Calculated properties

| Compound | Space group | System | Theory | Result |
|---|---|---|---|---|
| Hf2N | Pnnm | - | r2SCAN | modulus of rigidity 119 GPa; Young's modulus E 298 GPa |
| La6PtAg5 | Cmmm | (1 3 2) face | r2SCAN | electron work function 2.98 eV |
| Zr6ON5 | Cmc21 | - | r2SCAN | computed band-gap energy 0.00 eV |
| FeCo4Ni8 | C2/m | - | r2SCAN | magnetic moment per atom 1.22 μB/atom |
| Ag3SiTe4 | I-42m | - | r2SCAN+rVV10 | bulk modulus B 50 GPa |
| ordered AgAlTe0.5Se1.5 | C2 | - | r2SCAN | cell volume per atom 26.0 Å³/atom |
| MgGa2SiN4 | Pmn21 | - | r2SCAN | calculated density 4.68 g/cm3; energy relative to competing phases 6 meV per atom; cohesive energy Ec 4.89 eV atom⁻¹ |
| Sr2PtAl | R3m | - | optB86b-vdW | calculated density 5.01 g/cm3; energy relative to competing phases 35 meV per atom; electronic density of states at the Fermi level N(EF) 0.88 per eV per atom |
| InSiS3 | P-31m | - | r2SCAN | calculated density 3.46 g/cm3; energy relative to competing phases 14 meV per atom; cohesive energy Ec 3.91 eV atom⁻¹ |
| CrVO4-type InPO4 | - | - | r2SCAN+rVV10 | magnetic moment per atom 0.00 μB/atom |
| Ag2ZnSiTeS3 | Cm | - | DD-r2SCANH with spin-orbit coupling | bandgap difference (lowest direct − fundamental, DD-r2SCANH) 0.15 eV |
| RaV4O10 | P-1 | - | r2SCAN+U | cell volume per atom 13.8 Å³/atom |
| hexagonal NbB2 | - | (10-11) face | LDA | γ_surf 2.28 J/m² |
| geikielite (MgTiO3) | R-3 | - | a hybrid's calculation of manganese's light (HSE06 ΔSCF on r2SCAN+U's structure, scaled to measurement) | Mn²⁺ emission energy 1.708 eV |
| AgCdInPo3 | Cm | (5 1 -2) face | r2SCAN | γ_surf 0.23 J/m² |
| Cu2SnSe2S | Cc | - | HSE06 | computed smallest valence-to-conduction band separation at the same k-point 0.28 eV; bandgap calculated with spin–orbit coupling (SOC) 0.24 eV |